Calculated properties

Within r2SCAN meta-GGA, CaIn2SnO6 in R3 (+1.5% biaxial strain in the (10-10) plane) (remark: without LO-TO splitting) is found to have a highest Γ-point phonon frequency of 604 1/cm.
Within MACE-MPA-0 (machine-learned potential), Sr2CaPbTe4 in P2/m (+1% uniaxial strain along [001]) (remark: without LO-TO splitting) is found to have a highest Γ-point phonon frequency of 162 1/cm.
Within HSE06 hybrid DFT, TiRhPt in Imm2, orthorhombic (remark: without LO-TO splitting) is found to have a highest Γ-point phonon frequency of 238 1/cm.
InGa4As2Sb3 in Imm2, orthorhombic ((001)-plane biaxial strain: +2%, cell clamped out of plane) was studied in DFT (PBEsol) (remark: without LO-TO splitting), where its highest Γ-point phonon frequency equals 233 1/cm.
TiMnRhGe in F-43m (-0.8% biaxial strain in the (001) plane) was studied in HSE06 hybrid DFT (remark: without LO-TO splitting), where its highest Γ-point phonon frequency equals 292 1/cm.
Within MACE-MPA-0 (machine-learned potential), Ru2CuNi in Pmm2, orthorhombic (remark: without LO-TO splitting) is found to have a highest Γ-point phonon frequency of 214 1/cm.
TaNi3 in Pm-3m, cubic was studied in SevenNet-l3i5 (machine-learned potential) (remark: without LO-TO splitting), where its highest Γ-point phonon frequency equals 259 1/cm.
MnAu5 in Cmmm, orthorhombic was studied in DFT (PBEsol) (remark: without LO-TO splitting), where its highest Γ-point phonon frequency equals 174 1/cm.
SrClBr in R-3m (+1% biaxial strain in the (11-20) plane, other dimensions held) was studied in r2SCAN meta-GGA (remark: without LO-TO splitting), where its highest Γ-point phonon frequency equals 171 1/cm.
Mn4S3Se in Cm was studied in DFT (PBEsol) (remark: not the ground state; without LO-TO splitting), where its highest Γ-point phonon frequency equals 303 1/cm.
CoSb2 in I4/mcm, tetragonal was studied in DFT-LDA (remark: without LO-TO splitting), where its highest Γ-point phonon frequency equals 167 1/cm.
Within r2SCAN meta-GGA, T-YNbO4 ((001)-plane biaxial strain: +2.4%, cell clamped out of plane) (remark: without LO-TO splitting) is found to have a highest Γ-point phonon frequency of 782 1/cm. When unstrained YNbO4 (M fergusonite (monoclinic), C2/c) is measured, the highest zone-centre phonon is 815 cm⁻¹ (powder, Raman-active modes only, Raman spectroscopy).
Within r2SCAN meta-GGA, scheelite-type BaMoO4 in I41/a (+1.5% biaxial strain in the (001) plane, other dimensions held) (remark: without LO-TO splitting) is found to have a highest Γ-point phonon frequency of 900 1/cm. In experiments on unstrained BaMoO4 (I41/a), the highest zone-centre phonon is 892 cm⁻¹ (spontaneous Raman).
Within DFT (PBEsol), Ca3CoC4 in C2/m (+0.5% biaxial strain in the (100) plane) (remark: doubtful: the cell may not be fully relaxed; without LO-TO splitting) is found to have a highest Γ-point phonon frequency of 1622 1/cm.
Rh2CuGa in Fm-3m, cubic was studied in r2SCAN meta-GGA (remark: without LO-TO splitting), where its highest Γ-point phonon frequency equals 233 1/cm.
PbAl2O4 in P6322 was studied in DFT-LDA (remark: without LO-TO splitting), where its highest Γ-point phonon frequency equals 1029 1/cm.
Within DFT (PBEsol), Rh2PdZn3 in P4/mmm (+1% biaxial strain in the (100) plane) (remark: without LO-TO splitting) is found to have a highest Γ-point phonon frequency of 228 1/cm.
Co2FeSi in Fm-3m, cubic (+2.25% biaxial strain parallel to (001)) was studied in HSE06 hybrid DFT (remark: without LO-TO splitting), where its highest Γ-point phonon frequency equals 316 1/cm.
Within rev-vdW-DF2, Rh3Sn in Pm-3m, cubic (remark: without LO-TO splitting) is found to have a highest Γ-point phonon frequency of 215 1/cm.
RbIF2 in P63/mmc, hexagonal (same cell size and shape as CsIF2) was studied in r2SCAN meta-GGA (remark: without LO-TO splitting), where its highest Γ-point phonon frequency equals 451 1/cm.
Within DFT (PBEsol), Cu2GeS2Se in Imm2, orthorhombic (+0.5% biaxial strain parallel to (001)) (remark: without LO-TO splitting) is found to have a highest Γ-point phonon frequency of 373 1/cm.
ZnS in P3m1, trigonal ((10-10)-plane biaxial strain: +2%, cell clamped out of plane) was studied in DFT (PBEsol) (remark: without LO-TO splitting), where its highest Γ-point phonon frequency equals 323 1/cm. Measurements on unstrained ZnS (F-43m) find a highest zone-centre phonon of 277 cm⁻¹ (Raman scattering at room temperature).
Within HSE06+D3(BJ), FeS in P4/nmm, tetragonal (-1% uniaxial strain parallel to [100]) (remark: without LO-TO splitting) is found to have a highest Γ-point phonon frequency of 464 1/cm.
Within optB88-vdW, MgLaAl2 in P4/mmm, tetragonal (remark: without LO-TO splitting) is found to have a highest Γ-point phonon frequency of 225 1/cm.
Within SG4, W3SiGe5 in C2, monoclinic (remark: without LO-TO splitting) is found to have a highest Γ-point phonon frequency of 356 1/cm.
Cu4AgIn in C2/m, monoclinic (same cell size and shape as Au4AgIn) was studied in r2SCAN meta-GGA (remark: without LO-TO splitting), where its highest Γ-point phonon frequency equals 129 1/cm.
Ca3Zn3S5Se in P3m1, trigonal was studied in r2SCAN meta-GGA (remark: without LO-TO splitting), where its highest Γ-point phonon frequency equals 376 1/cm.
Within HSE06 hybrid DFT, Ca4TeSeF4 in Cmmm, orthorhombic ((001)-plane biaxial strain: +3%, cell clamped out of plane) (remark: without LO-TO splitting) is found to have a highest Γ-point phonon frequency of 354 1/cm.
Ti2CoAl3 in R-3m, rhombohedral (2 GPa) was studied in EAM (force field) (remark: doubtful: it relaxed to a cell whose proportions differ from the given one's by over 8%; without LO-TO splitting), where its highest Γ-point phonon frequency equals 452 1/cm.
Within r2SCAN meta-GGA, In3GaNAs3 in P3m1 (remark: without LO-TO splitting) is found to have a highest Γ-point phonon frequency of 500 1/cm.
Ta5V in Cmmm, orthorhombic (+2.25% biaxial strain parallel to (010)) was studied in HSE06 hybrid DFT (remark: without LO-TO splitting), where its highest Γ-point phonon frequency equals 229 1/cm.
Within DFT-LDA, MgYPdAg in F-43m, cubic (remark: without LO-TO splitting) is found to have a highest Γ-point phonon frequency of 228 1/cm.